GeLi₄Pd₄ (space group I4/mmm, tetragonal) by DFT-PBEsol → calculated band gap 0.0 eV
Br₄LiNaSr (space group Cm, monoclinic), at 1 GPa by DFT-PBEsol → calculated band gap 4.3 eV
ZrS2 (space group R-3m), -1.5% biaxial strain in the (0001) plane by r2SCAN0 → calculated band gap 2.4 eV [observed: unstrained ZrS2 (P-3m1): band gap 1.7 eV]
ZnMg3S3Se (space group R3m) by MVS → calculated band gap 3.4 eV
GaNiO₃ (space group P6₃/mmc, hexagonal) by PBEsol+SOC → calculated band gap 0.0 eV
C₃Nb₂Ta₄ (space group P31m, trigonal) by PBEsol+DMFT → calculated band gap 0.0 eV
NbO₄Sc (space group C2/c, monoclinic) by DFT-HSE06 → calculated band gap 4.9 eV [observed: NbO4Sc (monoclinic wolframite-type, P2/c): band gap 4.8 eV (powder, UV-vis diffuse reflectance)]
BBa₂BrN₂ (space group R-3m, rhombohedral) by Hartree-Fock → calculated band gap 9.4 eV
Ga2AlP2As (space group P-3m1) by optB86b-vdW → calculated band gap 0.0 eV
ordered Mg₀.₂₅Cd₀.₇₅Se₀.₂₅Te₀.₇₅ (space group Pm, monoclinic) by TASK → calculated band gap 2.0 eV
AgPd₃ (space group Pmm2, orthorhombic) by PBEsol+DMFT → calculated band gap 0.0 eV
MgCdZnTe3 (space group P1) by DFT-HSE06 → calculated band gap 2.4 eV
Al₂AsGa₂N₃ (space group Cmm2, orthorhombic) by r2SCAN0 (remark: doubtful) → calculated band gap 1.1 eV
O₈SbV₂Y (space group I-4m2, tetragonal) by vdW-DF3-opt2 → calculated band gap 2.2 eV
GaN₄PZn₂ (space group I-4, tetragonal), +1% biaxial strain in the (001) plane by DFT (LDA) → calculated band gap 2.6 eV
TaRhRu2 (space group I-4m2), on the lattice of TaRhCu2 by MS1 → calculated band gap 0.0 eV